Q: What does GGA-PBEsol give for VWSi [F4̄3m]?
A: The density of states within about 0.2 eV of the Fermi level is 0.841 states/eV per atom, the mean Fermi velocity is 3.080 10⁵ m/s, the spin polarisation near the Fermi level is -3.93 % and the largest spin moment on one atom is 0.948 μB.

Task: estimate the WC result for Mo [Im3̄m] (at 10 GPa).
Answer: density of states within about 0.2 eV of the Fermi level 0.614 states/eV per atom, mean Fermi velocity 8.232 10⁵ m/s, Drude plasma energy (mean over directions) 9.230 eV and resistivity times mean free path, ρλ (mean over directions) 5.560 10⁻¹⁶ Ω m²
In experiments on Mo (Im-3m), the product of resistivity and mean free path is 7.7 10⁻¹⁶ Ω m² (film, 295 K, by Fuchs' model, Fuchs-Sondheimer fit of resistivity against thickness). In experiments on Mo (Im-3m) at ambient pressure, the plasma energy is 5.78 eV (from infrared Drude fit, optical).

Task: estimate the GGA-PBEsol result for In [I4/mmm] (+1.5% shear strain between [001] and [100]).
Answer: density of states within about 0.2 eV of the Fermi level 0.442 states/eV per atom, mean Fermi velocity 15.13 10⁵ m/s, energy relative to the unstrained cell 0.194 meV/atom and shear stress 0.137 GPa

Task: estimate the GGA-PBE result for L12 HfIr₃ ((001)-plane biaxial strain: -1.2%).
Answer: density of states within about 0.2 eV of the Fermi level 0.651 states/eV per atom and mean Fermi velocity 5.250 10⁵ m/s

Q: What does r²SCAN give for B2 TiOs [Pm-3m]?
A: The density of states within about 0.2 eV of the Fermi level is 0.163 states/eV per atom and the mean Fermi velocity is 7.590 10⁵ m/s.

Task: estimate the LDA result for LiPdGa₂ [Fm3̄m] (with the lattice vectors of LiPdAl₂).
Answer: density of states within about 0.2 eV of the Fermi level 0.204 states/eV per atom and mean Fermi velocity 11.27 10⁵ m/s

Task: estimate the AM05 result for delta-TiH₂ [Fm3̄m] ((001)-plane biaxial strain: +1%).
Answer: density of states within about 0.2 eV of the Fermi level 0.508 states/eV per atom, mean Fermi velocity 2.130 10⁵ m/s, Drude plasma energy (mean over directions) 2.995 eV, Drude plasma energy (in the basal plane) 3.015 eV, Drude plasma energy (along c) 2.954 eV and resistivity times mean free path, ρλ (mean over directions) 12.82 10⁻¹⁶ Ω m²

Q: What does GGA-PBE give for α-Ta2C [P-3m1] (+1% uniaxial strain along [0001])?
A: The density of states within about 0.2 eV of the Fermi level is 0.237 states/eV per atom, the energy relative to the unstrained cell is 1.938 meV/atom and the uniaxial stress, positive in tension is 4.232 GPa.

Q: What does LDA give for AgAl₃ [I4/mmm]?
A: The density of states within about 0.2 eV of the Fermi level is 0.323 states/eV per atom and the mean Fermi velocity is 13.44 10⁵ m/s.

Q: What does r²SCAN give for rock-salt ZrC [Fm-3m]?
A: The density of states within about 0.2 eV of the Fermi level is 0.134 states/eV per atom, the Drude plasma energy (mean over directions) is 3.220 eV and the resistivity times mean free path, ρλ (mean over directions) is 32.35 10⁻¹⁶ Ω m².

Task: estimate the PW91 result for TaZr2TiN4 [P4/mmm].
Answer: density of states within about 0.2 eV of the Fermi level 0.385 states/eV per atom

Task: estimate the LDA result for half-Heusler MgCuSn.
Answer: density of states within about 0.2 eV of the Fermi level 0.330 states/eV per atom and mean Fermi velocity 10.23 10⁵ m/s

Q: What does AM05 give for TiVCN [P3m1]?
A: The density of states within about 0.2 eV of the Fermi level is 0.909 states/eV per atom, the mean Fermi velocity is 2.065 10⁵ m/s, the spin polarisation near the Fermi level is 6.33 % and the largest spin moment on one atom is 0.138 μB.

Q: What does GGA-PBE give for YAgSb₂ [P4/nmm]?
A: The density of states within about 0.2 eV of the Fermi level is 0.289 states/eV per atom.

Q: What does WC give for Li₂AgPb [F4̄3m]?
A: The density of states within about 0.2 eV of the Fermi level is 0.265 states/eV per atom and the mean Fermi velocity is 10.20 10⁵ m/s.

Task: estimate the r²SCAN result for ZrNb3C4 [Pmmm].
Answer: density of states within about 0.2 eV of the Fermi level 0.344 states/eV per atom

Task: estimate the LDA (VWN) result for hexagonal Ti₃Sn.
Answer: density of states within about 0.2 eV of the Fermi level 1.065 states/eV per atom

Task: estimate the r²SCAN result for Si-II.
Answer: density of states within about 0.2 eV of the Fermi level 0.330 states/eV per atom, mean Fermi velocity 13.32 10⁵ m/s, shear modulus (Hill average) 58.20 GPa, Young's modulus (Hill average) 148.7 GPa, elastic constant C11 165.9 GPa and elastic constant C12 110.6 GPa
Experimentally, Si (diamond, Fd-3m) has a shear modulus of 67 GPa (298 K, in the (111) plane). Experimentally, Si (phase not stated) has a Young's modulus of 160 GPa (polycrystal, microscale structure).

Q: What does GGA-PBEsol give for D022 TiAl₃?
A: The density of states within about 0.2 eV of the Fermi level is 0.431 states/eV per atom, the mean Fermi velocity is 4.635 10⁵ m/s, the shear modulus (Hill average) is 92.11 GPa, the Young's modulus (Hill average) is 216.7 GPa, the elastic constant C11 is 201.8 GPa and the elastic constant C12 is 90.01 GPa.
As measured, it has a shear modulus of 93 GPa (tI8, polycrystal, average of single-crystal constants), a Young's modulus of 215 GPa, a C11 of 217.7 GPa (tetragonal, single crystal) and a C12 of 57.7 GPa (tetragonal, single crystal).

Task: estimate the GGA-PBEsol result for MgCu₂Ge [Fm3̄m].
Answer: density of states within about 0.2 eV of the Fermi level 0.260 states/eV per atom and mean Fermi velocity 7.510 10⁵ m/s

Task: estimate the rSCAN result for CuPt [P-6m2].
Answer: density of states within about 0.2 eV of the Fermi level 0.380 states/eV per atom and mean Fermi velocity 8.320 10⁵ m/s

Task: estimate the AM05 result for TaCo2Al [P4/mmm] (on the lattice of TaRu2Al).
Answer: density of states within about 0.2 eV of the Fermi level 0.765 states/eV per atom, mean Fermi velocity 2.354 10⁵ m/s, spin polarisation near the Fermi level 10.01 % and largest spin moment on one atom 0.900 μB
Measurements on unstrained TaCo2Al (Fm-3m) find an ordered moment of 0.75 μB (for Co).

Q: What does TPSS give for TaW3 [Pm-3m] (on the lattice of TaCo3)?
A: The density of states within about 0.2 eV of the Fermi level is 0.983 states/eV per atom and the mean Fermi velocity is 4.966 10⁵ m/s.

Task: estimate the r²SCAN result for AuSn₃ [Pm3̄m] (remark: doubtful).
Answer: density of states within about 0.2 eV of the Fermi level 0.279 states/eV per atom and mean Fermi velocity 11.73 10⁵ m/s